tetragonal GaIn2P2As in #119
functional: PBEsol
Hill shear modulus: 34.24 GPa
E_Hill: 87.83 GPa
second-order elastic constant C11: 120.0 GPa
second-order elastic constant C12: 29.22 GPa
second-order elastic constant C13: 52.14 GPa

Zr3N in R-3c
functional: MACE-MPA-0 (machine-learned potential)
Hill shear modulus: 55.62 GPa
E_Hill: 146.7 GPa
second-order elastic constant C11: 205.0 GPa
second-order elastic constant C12: 102.5 GPa
second-order elastic constant C13: 91.75 GPa
second-order elastic constant C33: 231.3 GPa

trigonal AlGa2SbAs2 in #156
functional: PBE
Hill shear modulus: 32.80 GPa
E_Hill: 81.96 GPa
second-order elastic constant C11: 99.99 GPa
second-order elastic constant C12: 34.08 GPa
second-order elastic constant C13: 26.48 GPa
second-order elastic constant C33: 116.6 GPa

rock-salt AlAs
functional: MACE-MPA-0 (machine-learned potential)
Hill shear modulus: 38.17 GPa
E_Hill: 99.13 GPa
energy relative to wurtzite: 270.7 meV/atom
Poisson's ratio from the Hill-averaged bulk and shear moduli: 0.298
longitudinal wave velocity of the polycrystalline aggregate: 5.369 km s⁻¹
v_t (polycrystal): 2.878 km s⁻¹
experiment: AlAs (F-43m): shear modulus 44 GPa, Young's modulus 116 GPa, longitudinal speed of sound 5.7 km/s (approximate, derived from GaAs/AlAs superlattice line frequencies with elastic model, along growth axis, Raman folded acoustic phonons); AlAs (zincblende, F-43m): Poisson's ratio 0.26

B2 NiTi in Pm-3m
functional: MACE-MPA-0 (machine-learned potential)
Hill shear modulus: 21.32 GPa
E_Hill: 60.85 GPa
second-order elastic constant C11: 146.7 GPa
second-order elastic constant C12: 134.7 GPa
second-order elastic constant C44: 46.24 GPa
Poisson's ratio from the Hill-averaged bulk and shear moduli: 0.427
experiment: Young's modulus 83 GPa (austenite, approximate value), C11 180 GPa (B2), C12 150 GPa (B2), C44 40 GPa (B2), Poisson's ratio 0.33 (austenite); NiTi (phase not stated): shear modulus 27 GPa (parent (austenite) phase)

monoclinic Zn2CdCoO4 in #6
functional: MACE-MPA-0 (machine-learned potential)
Hill shear modulus: 30.85 GPa
E_Hill: 84.94 GPa
Poisson's ratio from the Hill-averaged bulk and shear moduli: 0.377
longitudinal wave velocity of the polycrystalline aggregate: 5.238 km s⁻¹
v_t (polycrystal): 2.332 km s⁻¹
elastic Debye temperature θ_D: 329.9 K

hexagonal MoWTaAs3 in #187
functional: PET-OMAD-S (machine-learned potential)
Hill shear modulus: 98.65 GPa
E_Hill: 252.3 GPa
second-order elastic constant C11: 256.0 GPa
second-order elastic constant C12: 110.8 GPa
second-order elastic constant C13: 167.4 GPa
second-order elastic constant C33: 376.6 GPa

CuAu-ordered Ga2AsSb in P-4m2
functional: vdW-DF-cx
remark: doubtful
Hill shear modulus: 31.18 GPa
E_Hill: 78.71 GPa
second-order elastic constant C11: 99.91 GPa
second-order elastic constant C12: 26.03 GPa
second-order elastic constant C13: 39.46 GPa
second-order elastic constant C33: 86.51 GPa

monoclinic SnInAu4 in #5
functional: PET-MAD-S 1.6 (machine-learned potential)
remark: doubtful
Hill shear modulus: 9.17 GPa
E_Hill: 26.57 GPa
Poisson's ratio from the Hill-averaged bulk and shear moduli: 0.449
longitudinal wave velocity of the polycrystalline aggregate: 2.708 km s⁻¹
v_t (polycrystal): 0.825 km s⁻¹
elastic Debye temperature θ_D: 101.5 K

rhombohedral Cd3HgMgS5 in #160
functional: PET-OMat-S (machine-learned potential)
Hill shear modulus: 17.55 GPa
E_Hill: 47.41 GPa
Poisson's ratio from the Hill-averaged bulk and shear moduli: 0.351
longitudinal wave velocity of the polycrystalline aggregate: 4.043 km s⁻¹
v_t (polycrystal): 1.939 km s⁻¹
elastic Debye temperature θ_D: 219.9 K

hexagonal AlGaIn2O6 in #187
functional: PBEsol
Hill shear modulus: 83.31 GPa
E_Hill: 218.3 GPa
second-order elastic constant C11: 289.4 GPa
second-order elastic constant C12: 152.5 GPa
second-order elastic constant C13: 136.0 GPa

rhombohedral graphite (C) in R-3m, started as C2/m
functional: LDA
Hill shear modulus: 117.0 GPa
E_Hill: 281.8 GPa
ΔE relative to P63/mmc: 0.16 meV/atom
Poisson's ratio from the Hill-averaged bulk and shear moduli: 0.204
experiment: C (diamond, Fd-3m): shear modulus 535.7 GPa (isotropic polycrystal average), Young's modulus 1000 GPa (type IIa), Poisson's ratio 0.07 (CVD)

monoclinic Ni3Fe2Mn in #12
functional: PET-OMat-S (machine-learned potential)
Hill shear modulus: 70.03 GPa
E_Hill: 176.5 GPa
Poisson's ratio from the Hill-averaged bulk and shear moduli: 0.260
longitudinal wave velocity of the polycrystalline aggregate: 5.100 km s⁻¹
v_t (polycrystal): 2.905 km s⁻¹
elastic Debye temperature θ_D: 426.8 K

half-Heusler SnPdZr
functional: PBEsol
Hill shear modulus: 61.74 GPa
E_Hill: 160.3 GPa
second-order elastic constant C11: 202.7 GPa
second-order elastic constant C12: 97.29 GPa
second-order elastic constant C44: 68.61 GPa

trigonal In3PAs2 in #156
functional: GFN1-xTB (tight binding)
Hill shear modulus: 16.71 GPa
E_Hill: 45.69 GPa
second-order elastic constant C11: 83.39 GPa
second-order elastic constant C12: 46.12 GPa
second-order elastic constant C13: 41.81 GPa
second-order elastic constant C33: 90.56 GPa

Ti2NbCN2 in Imm2
functional: PET-MAD-S 1.6 (machine-learned potential)
Hill shear modulus: 146.2 GPa
E_Hill: 369.1 GPa
Poisson's ratio from the Hill-averaged bulk and shear moduli: 0.263
longitudinal wave velocity of the polycrystalline aggregate: 8.572 km s⁻¹
v_t (polycrystal): 4.864 km s⁻¹
elastic Debye temperature θ_D: 741.3 K

orthorhombic TaIr2VO8 in #35
functional: SevenNet-0 (machine-learned potential)
Hill shear modulus: 58.84 GPa
E_Hill: 161.9 GPa
Poisson's ratio from the Hill-averaged bulk and shear moduli: 0.376
longitudinal wave velocity of the polycrystalline aggregate: 5.687 km s⁻¹
v_t (polycrystal): 2.534 km s⁻¹
elastic Debye temperature θ_D: 380.0 K

WC-type NbN in #187
functional: PET-MAD-S 1.6 (machine-learned potential)
Hill shear modulus: 195.2 GPa
E_Hill: 465.5 GPa
ΔE relative to I41md: -30.91 meV/atom
experiment: NbN (hexagonal epsilon-NbN, P63/mmc): shear modulus 200.5 GPa (ceramic, 300 K, ultrasonic interferometry); NbN (ε, hexagonal, P63/mmc): Young's modulus 480 GPa

tetragonal AlIn2NSb2 in #119
functional: PET-MAD-S 1.6 (machine-learned potential)
Hill shear modulus: 25.11 GPa
E_Hill: 66.69 GPa
second-order elastic constant C11: 97.45 GPa
second-order elastic constant C12: 44.62 GPa
second-order elastic constant C13: 52.40 GPa
second-order elastic constant C33: 87.54 GPa

orthorhombic Sn3MgO4 in #38
functional: PET-OMat-S (machine-learned potential)
Hill shear modulus: 25.40 GPa
E_Hill: 66.97 GPa
Poisson's ratio from the Hill-averaged bulk and shear moduli: 0.318
longitudinal wave velocity of the polycrystalline aggregate: 4.149 km s⁻¹
v_t (polycrystal): 2.143 km s⁻¹
elastic Debye temperature θ_D: 279.6 K

cubic PbTe in #225, at a pressure of 4 GPa
functional: PET-OMat-S (machine-learned potential)
Hill shear modulus: 20.19 GPa
E_Hill: 53.54 GPa
second-order elastic constant C11: 132.0 GPa
second-order elastic constant C12: 10.80 GPa
second-order elastic constant C44: 7.54 GPa
Poisson's ratio from the Hill-averaged bulk and shear moduli: 0.326
experiment: PbTe (Fm-3m) at ambient pressure: shear modulus 23.1 GPa, Young's modulus 58 GPa, C12 7.7 GPa (single crystal, 298 K, adiabatic), C44 14.9 GPa (at 10 K), Poisson's ratio 0.26; PbTe (rock salt, Fm-3m) at ambient pressure: C11 104 GPa (300 K)

hexagonal BN in #187
functional: LDA
Hill shear modulus: 99.80 GPa
E_Hill: 244.1 GPa
second-order elastic constant C11: 935.4 GPa
second-order elastic constant C12: 227.7 GPa
second-order elastic constant C13: 0.55 GPa
experiment: BN (cubic, F-43m): shear modulus 405 GPa (polycrystal, 298 K, binderless sintered, grain size 2-12 um); BN (α, P63/mmc): Young's modulus 33.73 GPa (ceramic, 298 K, hot-pressed, perpendicular to pressing direction)

tetragonal RuZrSr2O6 in #123
functional: SevenNet-0 (machine-learned potential)
Hill shear modulus: 67.03 GPa
E_Hill: 175.6 GPa
second-order elastic constant C11: 246.9 GPa
second-order elastic constant C12: 133.4 GPa
second-order elastic constant C13: 92.47 GPa
second-order elastic constant C33: 257.2 GPa

CdHgZn2S4 in P3m1
functional: PET-MAD-S 1.6 (machine-learned potential)
Hill shear modulus: 20.90 GPa
E_Hill: 56.61 GPa
second-order elastic constant C11: 89.22 GPa
second-order elastic constant C12: 49.52 GPa
second-order elastic constant C13: 46.19 GPa
second-order elastic constant C33: 124.6 GPa

cubic ordered Ta0.25Nb0.75C in #221
functional: SevenNet-0 (machine-learned potential)
Hill shear modulus: 135.8 GPa
E_Hill: 354.5 GPa
second-order elastic constant C11: 605.9 GPa
second-order elastic constant C12: 151.9 GPa
second-order elastic constant C44: 95.01 GPa
Poisson's ratio from the Hill-averaged bulk and shear moduli: 0.305

Co2FeMg in Fm-3m
functional: SevenNet-0 (machine-learned potential)
Hill shear modulus: 49.61 GPa
E_Hill: 135.4 GPa
second-order elastic constant C11: 206.8 GPa
second-order elastic constant C12: 147.0 GPa
second-order elastic constant C44: 69.60 GPa
Poisson's ratio from the Hill-averaged bulk and shear moduli: 0.365

trigonal Te in P3121
functional: PBE
Hill shear modulus: 14.37 GPa
E_Hill: 34.13 GPa
second-order elastic constant C11: 26.08 GPa
second-order elastic constant C12: 5.96 GPa
second-order elastic constant C13: 15.41 GPa
experiment: shear modulus 15.5 GPa (trigonal, polycrystal, 293 K), Young's modulus 41.2 GPa (291 K), C11 32.7 GPa (single crystal, 295 K, sound velocity), C12 9.1 GPa (single crystal), C13 24.5 GPa (single crystal)

orthorhombic AlGa3InSb5 in #44
functional: SevenNet-0 (machine-learned potential)
Hill shear modulus: 14.90 GPa
E_Hill: 39.89 GPa
Poisson's ratio from the Hill-averaged bulk and shear moduli: 0.339
Vickers hardness H_V from an empirical formula: 2.250 GPa
longitudinal wave velocity of the polycrystalline aggregate: 3.469 km s⁻¹
v_t (polycrystal): 1.712 km s⁻¹

TaZr2MoB8 in Pmmm
functional: PET-OMat-S (machine-learned potential)
Hill shear modulus: 203.3 GPa
E_Hill: 482.6 GPa
Poisson's ratio from the Hill-averaged bulk and shear moduli: 0.187
longitudinal wave velocity of the polycrystalline aggregate: 8.198 km s⁻¹
v_t (polycrystal): 5.087 km s⁻¹
elastic Debye temperature θ_D: 785.2 K

YGaN2 in R-3m
functional: AM05
remark: doubtful: the cell is unstable against strain in DFT
Hill shear modulus: 58.95 GPa
E_Hill: 159.5 GPa
second-order elastic constant C11: 323.9 GPa
second-order elastic constant C12: 137.5 GPa
second-order elastic constant C13: 94.97 GPa
second-order elastic constant C33: 327.8 GPa

GeSi3C4 in P3m1
functional: PBEsol
Hill shear modulus: 174.1 GPa
E_Hill: 411.1 GPa
second-order elastic constant C11: 470.7 GPa
second-order elastic constant C12: 112.3 GPa
second-order elastic constant C13: 61.53 GPa

tetragonal InAgKCsCl6 in #131
functional: PET-OMat-S (machine-learned potential)
Hill shear modulus: 7.91 GPa
E_Hill: 21.16 GPa
max. Γ phonon freq. (computed cell): 272.6 cm-1
ΔE relative to the F-43m configuration: 15.81 meV/atom
Poisson's ratio from the Hill-averaged bulk and shear moduli: 0.338
longitudinal wave velocity of the polycrystalline aggregate: 3.106 km s⁻¹